Computed values

At the GGA-PBEsol level, InAl3Sb4 in Pmm2 (on the lattice of GaAl3Sb4) shows an average DOS within approximately ±0.2 eV of the Fermi level of 0.603 states/eV per atom.
According to LDA, cubic zirconium dioxide (remark: doubtful: it includes the strain energy of another functional's geometry) has a relative total energy (Pca21 phase taken as zero) of 18.48 meV atom⁻¹.
According to GGA-PBE, BaPbO3 in Imma (+1.6% biaxial strain in the (001) plane) has an average in-plane normal stress (+ tensile, − compressive) of 2.588 GPa.
According to GFN1-xTB (tight binding), ordered CoGe0.25Si0.75 in R3 (under biaxial strain of -1.5% in the (0001) plane) has a strain energy Es of 4.306 meV atom⁻¹ and an average in-plane normal stress (+ tensile, − compressive) of -4.139 GPa.
At the LDA level, In5 N8 Y3 in Cmm2 shows a computed bandgap of 1.2 eV.
According to HSE06, a two-dimensional crystal of Hf1 S3 Se1 Sn1 (uniaxial ΔL/L0 = -0.8% along the in-plane direction orthogonal to a shortest lattice vector) has a computed Eg (direct) of 0.967 eV.
At the PET-MAD-S 1.6 (machine-learned potential) level, Ni2AuSn in Cmcm (+1.2% biaxial strain in the (001) plane) shows an average volume per atom of 15 A^3/atom.
At the GGA-PBEsol level, β-copper(II) pyrophosphate (remark: not the ground state) shows an average volume per atom of 11 A^3/atom. As measured, it has a volume of 10.91 Å³/atom (diffraction).
At the r²SCAN level, Ge2 O8 Sr2 V1 in P4bm shows a net magnetic moment μ of 0.1 μ_B/atom.
At the HSE06 level, Li1 P1 S3 in C2/m shows a computed bandgap of 2.8 eV.
According to GGA-PBEsol, C1 Ni2 Zn1 in Fm-3m (remark: without LO-TO splitting) has a highest optical phonon frequency at Γ of 283 cm-1.
At the GGA-PBEsol level, GaSb3Se2Te4 in Cm shows an average volume per atom of 29 A^3/atom.
According to GGA-PBE, Ga1 Hf1 in P-6m2 has a lowest optical-branch frequency at the BZ center (negative for an imaginary mode) of 88.98 cm-1.
According to GGA-PBE, Al3PAsSb in P3m1 (remark: without LO-TO splitting) has a highest optical phonon frequency at Γ of 407 cm-1.
At the LAK level, Hf1 Si4 Ti2 V1 in Pmmm (remark: doubtful: it includes the strain energy of another functional's geometry) shows a formation energy from the elements of -0.3 eV atom⁻¹.
According to MACE-MPA-0 (machine-learned potential), Ir1 Pt1 in R-3m has a formation energy from the elements of 0.1 eV atom⁻¹.